DFT results

r2SCAN gives orthorhombic manganese palladium arsenide (Mn$_2$Pd$_5$As) (No. 55) an electrons per atom (filled shells, Mn 3d) of 5.4, a band centre from the Fermi level (filled shells, Mn 3d) of -3.45 eV, an electrons per atom (filled shells, Pd 4d) of 9.3, a band centre from the Fermi level (filled shells, Pd 4d) of -3.35 eV, an electrons per atom (filled shells, As 4s) of 1.7 and a band centre from the Fermi level (filled shells, As 4s) of -12.03 eV.

r2SCAN predicts that tetragonal hafnium iron phosphide (HfFe$_4$P$_2$) (No. 136) has a mean Bader charge (Hf) of 1.77 e, a mean Bader charge (Fe) of 0.21 e and a mean Bader charge (P) of -1.30 e.

r2SCAN predicts that hexagonal Sr$_2$Cu$_2$AsP (No. 187) has a plasma frequency of 0.43 eV, a rms Fermi velocity of 2.32 ×10⁵ m/s, a resistivity times mean free path of 696 ×10⁻¹⁶ Ω m², a lowest plasma frequency of 0.21 eV, a highest plasma frequency of 0.51 eV and a resistivity times mean free path along best axis of 524 ×10⁻¹⁶ Ω m².

r2SCAN gives orthorhombic Mo$_2$CoPt intermetallic (No. 25) a states at Fermi level with spin-orbit coupling of 0.48 per eV per atom.

r2SCAN gives orthorhombic yttrium gallium telluride (Y$_7$Ga$_2$Te$_2$) (No. 44) a calculated band gap of 0.0 eV.

r2SCAN+rVV10 predicts that tetragonal Mg$_2$SiTe$_4$ (No. 121) has a nearest neighbours (Si–Te) of 2.52 Å and a nearest neighbours (Mg–Te) of 2.79 Å.

r2SCAN gives TbTaO4 (P2/c) a distance to the next valence band of 0.11 eV.

r2SCAN gives tetragonal VBAsO (No. 129) (remark: elastically unstable) an elastic constant (C11) of 135 GPa, an elastic constant (C12) of 94.3 GPa, an elastic constant (C13) of 18.8 GPa, an elastic constant (C33) of 65.4 GPa, an elastic constant (C44) of -16.2 GPa and an elastic constant (C66) of 43.3 GPa.

r2SCAN+U gives MgZnNiF6 (P-31c) a shear modulus of 49.3 GPa, a Young's modulus of 129 GPa, a Poisson ratio of 0.31, a density of 4.43 g/cm³, a hydrostatic bulk modulus of 110 GPa and a universal anisotropy index of 0.40.

r2SCAN gives defect chalcopyrite ZnGa2S4 (I-4) an elastic constant (C16) of 0.9 GPa.

r2SCAN+rVV10 predicts that monoclinic Tl$_2$H$_2$Se (No. 12) has a hole mass (at 7° from c) of 1.1 m_e, a hole mass (at 7° from the normal to the bc plane) of 1.9 m_e and a hole mass (along b) of 2.0 m_e.

r2SCAN predicts that orthorhombic Fe$_3$Pt$_5$ intermetallic (No. 72) has a plasma frequency of 3.94 eV, a rms Fermi velocity of 4.01 ×10⁵ m/s, a resistivity times mean free path of 16.6 ×10⁻¹⁶ Ω m², a lowest plasma frequency of 3.80 eV, a highest plasma frequency of 4.01 eV and a resistivity times mean free path along best axis of 14.0 ×10⁻¹⁶ Ω m².

r2SCAN predicts that orthorhombic Y$_6$AgAl$_2$ intermetallic (No. 71) has a calculated band gap of 0.0 eV.

HSE06 predicts that tetragonal CaSbS$_2$F (No. 129) has a calculated band gap of 0.2 eV.

r2SCAN gives trigonal lanthanum palladium chromium oxide (LaPdCrO$_6$) (No. 163) a gap slope with pressure of -3.2 meV/GPa, a calculated gap slope with log volume of 0.47 eV, a calculated least direct gap slope with log volume of 0.57 eV, a log moment slope with log volume of 0.69 and a hydrostatic bulk modulus of 145 GPa.

r2SCAN gives rhombohedral Sc$_4$Mg$_3$Al intermetallic (No. 166) a mean Bader basin volume (Sc) of 16.2 Å³, a mean Bader basin volume (Mg) of 22.4 Å³ and a mean Bader basin volume (Al) of 44.3 Å³.

r2SCAN predicts that cubic lanthanum magnesium aluminum oxide (La$_8$MgAl$_7$O$_{24}$) (No. 221) has a states at the Fermi level per eV per atom of its element (La 5d) of 0.038, a states at the Fermi level per eV per atom of its element (La 4f) of 0.035, a states at the Fermi level per eV per atom of its element (Al 3p) of 0.003 and a states at the Fermi level per eV per atom of its element (O 2p) of 0.54.

r2SCAN predicts that cubic La$_3$Tl intermetallic (No. 221) has a mean Bader charge (La) of 0.60 e and a mean Bader charge (Tl) of -1.80 e.

r2SCAN+U shifted to the HSE06 gap gives trigonal CsFe$_3$(SeO$_3$)$_2$F$_6$ (No. 164) a refractive index at long wavelengths of 1.74, an electronic permittivity of 3.04, a refractive index at 589 nm of 1.79, a birefringence at long wavelengths of 0.140, a birefringence at 589 nm of 0.162 and a Abbe number of 22.

r2SCAN gives orthorhombic ErNiSn intermetallic (No. 62) a volume of 20 Å³ per atom. In the lab, it shows a volume of 19.88 Å³/atom (diffraction).

r2SCAN predicts that monoclinic europium zinc phosphide (Eu$_2$Zn$_2$P$_3$) (No. 12) has a resistivity times mean free path along worst axis of 291 ×10⁻¹⁶ Ω m² and a spin polarisation of current of 33 %.

r2SCAN gives B-Nb2O5 (C2/c) a gap slope with pressure of 27.4 meV/GPa, a calculated gap slope with log volume of -3.04 eV, a calculated least direct gap slope with log volume of -2.27 eV and a hydrostatic bulk modulus of 111 GPa.

r2SCAN gives orthorhombic cesium lanthanum titanium oxide (Cs$_2$La$_2$Ti$_3$O$_{10}$) (No. 42) a nearest neighbours (Ti–O) of 1.75 Å, a nearest neighbours (La–O) of 2.53 Å and a nearest neighbours (Cs–O) of 2.87 Å.

r2SCAN gives CoPaON (P4/mmm) a states at the Fermi level of 0.55 per eV per atom.

r2SCAN predicts that tetragonal barium gallium germanide (Ba$_5$Ga$_2$Ge) (No. 140) has a states at the Fermi level of 0.47 per eV per atom.

r2SCAN shifted to the HSE06 gap gives orthorhombic lithium copper oxide (Li$_2$CuO$_2$) (No. 71) a refractive index at 589 nm (along a) of 2.01, a refractive index at 589 nm (along b) of 1.75 and a refractive index at 589 nm (along c) of 1.95.

r2SCAN gives tetragonal NbIr$_2$Zn intermetallic (No. 139) a states at Fermi level with spin-orbit coupling of 0.33 per eV per atom and a cohesive energy with spin-orbit coupling of 5.71 eV/atom.

r2SCAN gives Ba4GaON3 (Pbca) a hole mass (along c) of 0.97 m_e and a hole mass (along a) of 0.97 m_e.

r2SCAN predicts that tetragonal MoPt$_2$Au intermetallic (No. 123) (remark: metallic, and in good metals electrons carry most of the heat) has a bulk over shear modulus of 3.19, a longitudinal sound speed of 4.23 km/s, a transverse sound speed of 1.99 km/s, a mean sound speed of 2.24 km/s, a Debye temperature of 266 K and a minimum lattice thermal conductivity of 0.73 W/(m K).

r2SCAN predicts that orthorhombic MoCoIr$_2$ intermetallic (No. 63) has a mean Bader basin volume (Mo) of 11.9 Å³, a mean Bader basin volume (Co) of 10.0 Å³ and a mean Bader basin volume (Ir) of 16.3 Å³.

r2SCAN gives Ti3Pd2Al (Cmmm) a resistivity times mean free path along worst axis of 15.5 ×10⁻¹⁶ Ω m².

r2SCAN gives tetragonal niobium arsenide (Nb$_5$As$_4$) (No. 87) a resistivity times mean free path along worst axis of 43.0 ×10⁻¹⁶ Ω m².